PtTe2, sheet | LDA | ionization potential 4.9 eV
rocksalt aluminum antimonide (Fm-3m, no. 225) | PBE | volume 24 Å³ per atom [measured: AlSb (F-43m): volume = 28.86 Å³/atom (diffraction)]
PtS2 (P-3m1) | r2SCAN+rVV10 (remark: doubtful: it relaxed to a cell whose proportions differ from the given one's by over 8%) | volume 19 Å³ per atom [measured: volume = 18.26 Å³/atom (diffraction)]
K2ClBr (P4/mmm, no. 123) | GW (G0W0@PBE) | computed band gap 7.3 eV
TiMoN2 (R-3m) | MACE-MPA-0 (machine-learned potential) (remark: without LO-TO splitting) | top optical phonon 454 cm⁻¹
YSc4InN6 (P4mm, no. 99) | PBEsol | lattice constant a 3.234 Å | lattice constant c 13.78 Å | density 5.389 g/cm³ | mean distance to the nearest neighbour 2.216 Å
WMoSe2Te2 (P21/m, no. 11), +0.75% uniaxial strain along [100] | PBE+D3(BJ) | longest distance from Se to its first shell of neighbours 2.551 Å | mean transverse strain -0.263 %
TaW3Mo2 (Cm, no. 8) | PBEsol | computed band gap 0.0 eV
AlBNP (P-6m2, no. 187), -2% uniaxial strain along [11-20] | LDA (remark: doubtful: the gap is so narrow that the bands may be crossed or inverted) | computed band gap 0.1 eV
Mo2SSe3, two-dimensional crystal, -1.6% biaxial strain in its plane | GLLB-SC | mean electron mass 0.61 electron masses
titania (P3121, no. 152), +1% uniaxial strain along [0001], other dimensions held | PBE (remark: doubtful) | mean electron mass 1.19 electron masses [measured: unstrained TiO2 (anatase, I41/amd): electron mass = 1 m_e (approximate)]
indium(III) fluoride (P321, no. 150) | LAK (remark: doubtful: it includes the strain energy of another functional's geometry) | energy of formation -3.0 eV per atom [measured: InF3 (R-3c): formation enthalpy = -1189.9 kJ/mol, or -3.0831 eV/atom (298 K)]
HfSi3C2Ge2 (Cmm2) | PBE | energy of formation 0.2 eV per atom
CdZn2Se3 (P3m1), P3m1 order with 17% unlike pairs | PBE | energy of formation -0.7 eV per atom
Ba2TiPbO6 (P4/mmm, no. 123), at 5 GPa | PBEsol | computed band gap 0.2 eV
Cs2AlGaS4 (C2, no. 5), -1.2% biaxial strain in the (001) plane | PBEsol | mean electron mass 0.37 electron masses